When C (diamond, Fd-3m) is measured, the hole mass is 1.1 m_e (single crystal, effective mass from Hall data, natural p-type, Hall measurements). monoclinic C (space group C2/m) (uniaxially strained by +1% along [100], zero transverse strain) was studied in mBJ, where its directionally averaged hole effective mass (harmonic mean) equals 0.548 m0. Experimentally, BaBiO3 (C2/m) has a volume of 16.35 Å³/atom (diffraction). cubic perovskite BaBiO3 was studied in MACE-MPA-0 (machine-learned potential), where its mean atomic volume equals 17.3 Å^3/atom. tetragonal Ca2HfGeO6 (space group I4/m) was studied in PBEsol (remark: doubtful), where its directionally averaged hole effective mass (harmonic mean) equals 2.154 m0. Within r²SCAN, Hg3STe2 (space group P1) is found to have a ΔHf of -0.16 eV per atom. Within PBEsol, hexagonal ordered Si0.5Sn0.5 (space group P63mc) (remark: without LO-TO splitting) is found to have a highest optical phonon frequency at Γ of 343 cm⁻¹. hexagonal RbBeSb (space group P63/mmc) was studied in PBEsol+D3, where its mean atomic volume equals 28.4 Å^3/atom. rhombohedral Na3NO3Se (space group R3c) was studied in PBEsol, where its calculated minimum direct band gap equals 2.508 eV. Sc6In2ON (space group P4/mmm) was studied in PBEsol (remark: without LO-TO splitting), where its highest optical phonon frequency at Γ equals 503 cm⁻¹.